Simulation summary

| compound | symmetry | case | method | result | expt. |
|---|---|---|---|---|---|
| trigonal lutetium copper telluride (LuCuTe₂) | P3m1 | - | DFT (r2SCAN) | D_calc 7.50 g/cm³; decomposition energy ΔEd (compound minus competing phases) 37 meV atom⁻¹; energy of cohesion 4.16 eV/atom | - |
| Cu2HgO2 | P41212 | - | r2SCAN+U | D_calc 8.64 g/cm³; decomposition energy ΔEd (compound minus competing phases) 128 meV atom⁻¹ | - |
| rhombohedral lithium metavanadate (LiVO₃) | R3c | - | hybrid DFT (HSE06) | calculated smallest direct band-gap energy Eg,dir 4.06 eV | LiVO3 (C2/c): band gap 3.1 eV (powder, 295 K, diffuse reflectance) |
| monoclinic calcium carbonate (CaCO₃) | Cc | - | DFT (r2SCAN) | clamped-ion permittivity ε∞ computed with the r2SCAN functional 2.61 | CaCO3 (R-3c): electronic permittivity 2.17 (along c, infrared reflectance) |
| orthorhombic MnGe₇O₁₆ | Immm | temperature: 300 | Boltzmann equation in r2SCAN | average phonon broadening relative to mode frequency at 300 K from the BTE with the r2SCAN functional 0.83 % | - |
| rhombohedral Zn₃InGe₄O₁₂ | R3 | - | DFT (r2SCAN) | minimum ħω_p over polarizations 1.71 eV; ratio of the second-largest to the largest principal plasma energy 1; integrated solar absorptance A_sol of an optically flat surface 78 %; daylight transmittance at a film thickness of 10 nm 95 %; LSPR quality factor −ε′/ε″ (λ = 633 nm) 0.00; 633 nm reflectivity 3 % | - |
| La3MgO | Pm-3m | - | r2SCAN+rVV10 | shear modulus 35 GPa; E 89 GPa | - |
| monoclinic potassium calcium vanadium oxide (KCaVO₄) | P2₁/c | - | hybrid DFT (HSE06) | ΔHf -2.66 eV/atom | - |